- ordered Mg<sub>0.5</sub>Zn<sub>0.5</sub>O (No. 115), under 8 GPa: DFT-PBEsol (remark: without LO-TO splitting) ω<sub>max</sub>(Γ) 594 cm⁻¹
- rhombohedral aluminum carbide, +3% strain applied along the [0001] axis: DFT-PBEsol (remark: without LO-TO splitting) ω<sub>max</sub>(Γ) 790 cm⁻¹; vs experimental value: unstrained Al4C3 (R-3m): highest zone-centre phonon 864.4 cm⁻¹ (powder, Raman)
- ordered PbZr<sub>0.5</sub>Hf<sub>0.5</sub>O<sub>3</sub> (No. 225): SevenNet-0 (machine-learned potential) (remark: without LO-TO splitting) ω<sub>max</sub>(Γ) 806 cm⁻¹
- ordered PdNiGe<sub>0.5</sub>Si<sub>0.5</sub> (No. 187): MACE-MPA-0 (machine-learned potential) (remark: without LO-TO splitting) ω<sub>max</sub>(Γ) 296 cm⁻¹
- Al4SbAs3 (P-43m), -0.75% biaxial strain in the (001) plane: DFT-PBE (remark: without LO-TO splitting) ω<sub>max</sub>(Γ) 378 cm⁻¹
- Ti<sub>4</sub>HCl (No. 10): PET-OMat-S (machine-learned potential) (remark: without LO-TO splitting) ω<sub>max</sub>(Γ) 858 cm⁻¹
- Ag<sub>3</sub>HBr<sub>2</sub> (No. 164): DFT-PBE (remark: without LO-TO splitting) ω<sub>max</sub>(Γ) 477 cm⁻¹
- ordered Cd<sub>0.5</sub>Zn<sub>0.5</sub>Te (No. 156), -3% strain applied along the [11-20] axis: DFT-PBE (remark: without LO-TO splitting) ω<sub>max</sub>(Γ) 166 cm⁻¹
- Nowotny–Juza lithium zinc nitride, (110)-plane biaxial strain: +1.6%: DFT-PBEsol (remark: without LO-TO splitting) ω<sub>max</sub>(Γ) 483 cm⁻¹
- Li2AuSn (F-43m): PBE+D3(BJ) (remark: without LO-TO splitting) ω<sub>max</sub>(Γ) 353 cm⁻¹
- hexagonal chromium disilicide, (0001)-plane biaxial strain: -2.25%: DFT-PBE (remark: without LO-TO splitting) ω<sub>max</sub>(Γ) 484 cm⁻¹; vs experimental value: CrSi2 (P6222): highest zone-centre phonon 456 cm⁻¹ (the highest Raman-active mode, at 295 K, by Raman spectroscopy, on a single crystal)
- galena (lead sulfide), +0.75% strain applied along the [001] axis: DFT (LDA) (remark: without LO-TO splitting) ω<sub>max</sub>(Γ) 87 cm⁻¹; vs experimental value: unstrained PbS (Fm-3m): highest zone-centre phonon 65 cm⁻¹ (at 300 K)
- SnMoO4 (Cmmm): MACE-MPA-0 (machine-learned potential) (remark: without LO-TO splitting) ω<sub>max</sub>(Γ) 704 cm⁻¹; vs experimental value: SnMoO4 (P213): highest zone-centre phonon 911 cm⁻¹ (nanostructure, Raman)
- luzonite AlGa3As4 (P-43m): WC (remark: without LO-TO splitting) ω<sub>max</sub>(Γ) 354 cm⁻¹
- tetragonal GeS2 (I-42d): DFT (LDA) (remark: without LO-TO splitting) ω<sub>max</sub>(Γ) 400 cm⁻¹
- ordered GaP<sub>0.25</sub>As<sub>0.75</sub> (No. 38), (001)-plane biaxial strain: -3%: DFT-PBEsol (remark: without LO-TO splitting) ω<sub>max</sub>(Γ) 355 cm⁻¹
- IrCu (No. 187): DFT-PBEsol (remark: without LO-TO splitting) ω<sub>max</sub>(Γ) 250 cm⁻¹
- SrAl<sub>4</sub> (No. 139), +1.5% strain applied along the [001] axis: DFT-PBE (remark: without LO-TO splitting) ω<sub>max</sub>(Γ) 350 cm⁻¹
- Sc<sub>2</sub>AgTiN<sub>4</sub> (No. 187): PET-MAD-S 1.6 (machine-learned potential) (remark: without LO-TO splitting) ω<sub>max</sub>(Γ) 629 cm⁻¹
- RuCoAl<sub>2</sub> (No. 123), shear strain of +2.25% between the [110] and [001] directions: MACE-MPA-0 (machine-learned potential) (remark: without LO-TO splitting) ω<sub>max</sub>(Γ) 358 cm⁻¹
- CdTiBi<sub>2</sub> (No. 160): PET-OMAD-S (machine-learned potential) (remark: without LO-TO splitting) ω<sub>max</sub>(Γ) 183 cm⁻¹
- InGaN2 (P3m1): DFT (LDA) (remark: without LO-TO splitting) ω<sub>max</sub>(Γ) 668 cm⁻¹
- ordered Hg<sub>0.5</sub>Zn<sub>0.5</sub>Se<sub>0.25</sub>Te<sub>0.75</sub> (No. 160): Stillinger-Weber (force field) (remark: without LO-TO splitting) ω<sub>max</sub>(Γ) 273 cm⁻¹
- ordered Al<sub>0.75</sub>In<sub>0.25</sub>P (No. 215), (001)-plane biaxial strain: +1%: PBE+D3 (remark: without LO-TO splitting) ω<sub>max</sub>(Γ) 421 cm⁻¹